tetragonal Ga4PAs2Sb (I-4), -1% strain applied along the [110] axis by DFT (PBEsol) → computed energy band gap 0.36 eV
tetragonal KLiCdTe2 (I-4m2) by DFT (r2SCAN) → average lattice thermal conductivity at 300 K 0.720 W/(m K), κL perpendicular to c at 300 K 0.856 W/(m K), c-axis lattice thermal conductivity at 300 K 0.447 W/(m K), orientation-averaged phonon thermal conductivity at 300 K for isotopically pure material 0.729 W/(m K)
TiTa2W3 (P4/mmm) by hybrid DFT (HSE06) → V/N 16.5 A^3/atom
hexagonal Ti4ZnInN2 (P-6m2), -3% uniaxial deformation along [1-100], cell otherwise fixed by DFT (r2SCAN) → N(E) within ~0.2 eV of EF 0.448 states/eV per atom, strain energy 11.81 meV per atom, longitudinal stress in uniaxial tension (+) or compression (−) -9.748 GPa
tetragonal Ca2MgF6 (I4/mmm) by DFT (r2SCAN) → V/N 12.2 A^3/atom
tetragonal PtNi4 (I4/m), -1.5% strain applied along the [110] axis by DFT (r2SCAN) → frequency of the lowest Γ-point optical mode (negative values denote imaginary frequencies) 153.6 cm⁻¹
orthorhombic Li4AuNI2 (Immm) by hybrid DFT (HSE06) → frequency of the lowest Γ-point optical mode (negative values denote imaginary frequencies) -94.98 cm⁻¹
rhombohedral CaAl2SnO6 (R3) by DFT (PBEsol) → frequency of the lowest Γ-point optical mode (negative values denote imaginary frequencies) 177.9 cm⁻¹, average electronic part of the relative permittivity 3.993, directionally averaged long-wavelength refractive index 1.998, optical anisotropy Δn (ne − no) -0.073
cubic Cr4PtGaS8 (F-43m) by DFT (PBEsol) → N(E) within ~0.4 eV of EF 0.452 states/eV per atom, spin polarization near EF 54.34 %, largest local magnetic moment (spin contribution) 2.595 μ_B
Li5NBr2 (Immm), at 8 GPa by hybrid DFT (HSE06) → computed energy band gap 3.45 eV
tetragonal CuNi4AlP (P4/mmm) by DFT (r2SCAN) → ΔEf -0.47 eV per atom
C15 NbCo2 (Fd-3m) by HSE12s → frequency of the lowest Γ-point optical mode (negative values denote imaginary frequencies) 91.83 cm⁻¹
orthorhombic Cu2SiO3 (Cmc2_1) by HSE06+D3(BJ) → V/N 12.5 A^3/atom
trigonal GaAl5N6 (P3m1) by DFT (r2SCAN) → computed energy band gap 3.44 eV
monoclinic Cu4Hg2SiGeS8 (Pm), -1% strain applied along the [100] axis by DFT (r2SCAN) → computed energy band gap 0.56 eV
monoclinic Li2AcInSe3S (Cm) by SCAN0 → V/N 24.1 A^3/atom
tetragonal BeS (P4_2/mnm), +4.5% (001) biaxial strain by LMBJ → computed energy band gap 4.62 eV; vs expt.: unstrained BeS (F-43m): band gap 5.5 eV
In5As4Sb (R3m), +0.75% uniaxial strain along [11-20] by PET-MAD-S 1.6 (machine-learned potential) → frequency of the lowest Γ-point optical mode (negative values denote imaginary frequencies) 28.76 cm⁻¹
In4N2PAs (I-42m) by PET-OMAD-S (machine-learned potential) (remark: metallic, and in good metals electrons carry most of the heat; the lattice part leaves out scattering by electrons, so may be too high) → average lattice thermal conductivity at 300 K 16.08 W/(m K), κL perpendicular to c at 300 K 17.85 W/(m K), c-axis lattice thermal conductivity at 300 K 12.54 W/(m K), orientation-averaged phonon thermal conductivity at 300 K for isotopically pure material 16.11 W/(m K)
tetragonal Ba2ZnCu (P4/mmm) by hybrid DFT (HSE06) → N(E) within ~0.2 eV of EF 0.954 states/eV per atom
tetragonal Ti4NiAl (I422) by DFT (LDA) → N(E) within ~0.2 eV of EF 1.384 states/eV per atom
trigonal Al3PAsSb (P3m1), +2.4% biaxial strain in (11-20), no Poisson relaxation by B3PW91 → computed minimum direct band gap 1.451 eV
beta-Ga2Se3 (Cc), +4.5% biaxial strain in the (010) plane by DFT (LDA) → computed minimum direct band gap 0.830 eV; vs expt.: unstrained Ga2Se3 (β, Cc): band gap 1.98 eV (300 K, electrical)
hexagonal BaPtTe (P-6m2) by DFT (LDA) → frequency of the lowest Γ-point optical mode (negative values denote imaginary frequencies) 38.50 cm⁻¹
Ca4SeTe3 (Cmmm), -3% uniaxial strain along [010] by DFT (PBEsol) → frequency of the lowest Γ-point optical mode (negative values denote imaginary frequencies) 56.54 cm⁻¹
tetragonal ScNb2Ru3 (P4/mmm) by PET-OMat-S (machine-learned potential) → frequency of the lowest Γ-point optical mode (negative values denote imaginary frequencies) 89.97 cm⁻¹
tetragonal MgLa2SiO6 (I4/m), +2.4% (001) biaxial strain by DFT (LDA) → computed energy band gap 3.60 eV
TiIr7 (Fm-3m), +2% biaxial strain in the (001) plane by PET-OMat-S (machine-learned potential) (remark: without LO-TO splitting) → maximum zone-center phonon frequency (no LO-TO splitting) 196 cm⁻¹
K2NiF4-type Ca2SiO4 (I4/mmm), +4.5% shear strain between [001] and [100] by MACE-MPA-0 (machine-learned potential) → strain energy 7.734 meV per atom, shear stress σs 4.974 GPa
rhombohedral As2Se3 (R-3m), +1.2% (0001) biaxial strain by rev-vdW-DF2 → V/N 23.5 A^3/atom; vs expt.: unstrained As2Se3 (P21/c): volume 25.62 Å³/atom (diffraction)
orthorhombic Ca2ScSe3 (Immm) by PET-OMAD-S (machine-learned potential) → frequency of the lowest Γ-point optical mode (negative values denote imaginary frequencies) 99.96 cm⁻¹
Ta2P3 (P-6m2), on the lattice of Mo2P3 by HSE12s → N(E) within ~0.2 eV of EF 0.425 states/eV per atom